Calculated properties

| crystal | space group | method | remark | result | experimental value |
|---|---|---|---|---|---|
| orthorhombic caesium tetrachloroaluminate | Pnma, no. 62 | HSE06 | - | theoretical lowest direct bandgap 6.98 eV | - |
| NbOCl3 | P-421m | r²SCAN | - | theoretical lowest direct bandgap 3.30 eV | - |
| chalcopyrite copper aluminium ditelluride | - | HSE06 | - | theoretical lowest direct bandgap 2.22 eV; mass per unit volume 5.19 g/cm³; energy relative to competing phases -72 meV atom⁻¹ | band gap 2.06 eV (approximate), density 5.5 g/cm³ (chalcopyrite) |
| orthorhombic Sm<sub>4</sub>O<sub>4</sub>Se<sub>3</sub> | Amm2, no. 38 | HSE06 | 4f levels left out | theoretical lowest direct bandgap 2.16 eV | band gap 1.9 eV (diffuse reflectance) |